Task: estimate the r2SCAN+D3(BJ) result for MgCd$_{2}$ZnO$_{4}$ (Pmm2, no. 25).
Answer: V/N 14 Å^3/atom

Q: What does DFT (PBEsol) give for Fe$_{2}$Ni$_{12}$GaGe (I4/mmm, no. 139)?
A: The V/N is 11 Å^3/atom.

Task: estimate the DFT (r2SCAN) result for Cs$_{2}$Ca$_{2}$PAs (P4mm, no. 99).
Answer: V/N 36 Å^3/atom

Q: What does PET-MAD-S 1.6+D3(BJ) (machine-learned potential) give for BaLa2Nb2O9 (I4/mmm) (+1% uniaxial strain along [100])?
A: The V/N is 14 Å^3/atom.

Task: estimate the DFT (r2SCAN) result for Nb$_{3}$VC$_{3}$ (R3m, no. 160).
Answer: V/N 12 Å^3/atom

In the lab, CoB (Pnma) shows a volume of 7.86 Å³/atom (diffraction).
Task: estimate the DFT (PBEsol) result for cobalt monoboride (Pnma, no. 62).
Answer: V/N 8 Å^3/atom

Task: estimate the DFT (r2SCAN) result for Pd6CoAl2 (Fmmm) (remark: not the ground state).
Answer: V/N 14 Å^3/atom

Q: What does DFT (r2SCAN) give for Sr2GaSiN (P21/m)?
A: The V/N is 23 Å^3/atom.

Q: What does MACE-MPA-0 (machine-learned potential) give for SrScAlSe$_{4}$ (P4/nbm, no. 125)?
A: The V/N is 30 Å^3/atom.

Task: estimate the MACE-MPA-0 (machine-learned potential) result for SbAlO$_{3}$ (R3m, no. 160).
Answer: V/N 12 Å^3/atom

Q: What does SevenNet-l3i5 (machine-learned potential) give for V5Mn4Cu (P4/mmm) (at 9 GPa)?
A: The V/N is 12 Å^3/atom.

Q: What does HSE06+D3(BJ) give for C$_{12}$H$_{10}$Cl$_{2}$ZnN$_{2}$O$_{4}$ (P$\bar{1}$, no. 2)?
A: The V/N is 10 Å^3/atom.

Measurements on C22H14N2 (P21/c) at ambient pressure find a volume of 9.59 Å³/atom (293 K, diffraction).
Q: What does HSE06+D3(BJ) give for C$_{22}$H$_{14}$N$_{2}$ (P2$_{1}$/c, no. 14) (under 3 GPa pressure)?
A: The V/N is 8 Å^3/atom.

Task: estimate the DFT (r2SCAN) result for Mo$_{3}$CAs (Cmcm, no. 63) (+1.5% (001) biaxial strain).
Answer: V/N 14 Å^3/atom

Task: estimate the MS1 result for Na$_{2}$ZrSeO$_{6}$ (R$\bar{3}$, no. 148) (+1% (0001) biaxial strain).
Answer: V/N 11 Å^3/atom

Q: What does DFT (r2SCAN) give for La$_{3}$RuGa (Fmmm, no. 69)?
A: The V/N is 26 Å^3/atom.